Computed values

According to rVV10, SnMgO₂ in P4mm, No. 99 has a theoretical VBM–CBM gap of 1.50 eV.
In the lab, unstrained SnS2 (P-3m1) shows a smallest direct gap of 2.88 eV (optical measurement). According to DFT (LDA), berndtite (stannic sulfide) in P-3m1, No. 164 (-2.4% biaxial strain parallel to (0001), zero out-of-plane strain) has a theoretical E_g^dir of 1.782 eV.
According to RPBE, TiWO₅ in Amm2, No. 38 (-3.6% biaxial strain parallel to (001), zero out-of-plane strain) has an electronic density of states near the Fermi level (within about 0.2 eV) of 0.090 states/eV per atom.
As measured, MnAl (Pm-3m) has a = 2.98 Å (CsCl type). As measured, MnAl (τ (L1_0), P4/mmm) has a density of 5.2 g/cm³. At the DFT (PBE) level, MnAl in Pm-3m (remark: not the ground state) shows a D_calc of 5.152 g cm⁻³, a mean distance to the closest neighbouring atom of 2.579 Å, an a-axis lattice constant of 2.978 Å and a mean Al-site bond distance (CN = 8) of 2.579 Å.
According to SCAN, wurtzite aluminum monophosphide has a Hill shear modulus of 50.63 GPa, a Hill-averaged Young's modulus of 128.2 GPa, a C11 of 166.4 GPa, a C12 of 61.57 GPa and a C13 of 44.17 GPa.
At the MACE-MPA-0 (machine-learned potential) level, MnFePtNi₅ in P4/mmm, No. 123 shows a bulk elastic modulus of 198 GPa.
At the DFT (PBEsol) level, CdZn₂Te₃ in P3m1, No. 156 shows a Hill shear modulus of 19.56 GPa, a Hill-averaged Young's modulus of 51.59 GPa, a C11 of 76.31 GPa, a C12 of 33.06 GPa and a C13 of 30.30 GPa.
When NaCoZr2F11 (C2/m) is measured, a = 9.037, b = 6.7, c = 7.725 Å (diffraction, on the paper's own axes). At the DFT (PBEsol) level, NaCoZr₂F₁₁ in C2/m, No. 12 (uniaxially strained by -2% along [010]) shows an a-axis lattice constant of 9.105 Å, a cell parameter along the b axis of 6.579 Å, a c lattice constant of 7.793 Å, a D_calc of 3.754 g cm⁻³, a mean distance to the closest neighbouring atom of 2.028 Å and a shortest F–neighbor distance in the first coordination shell of 1.944 Å.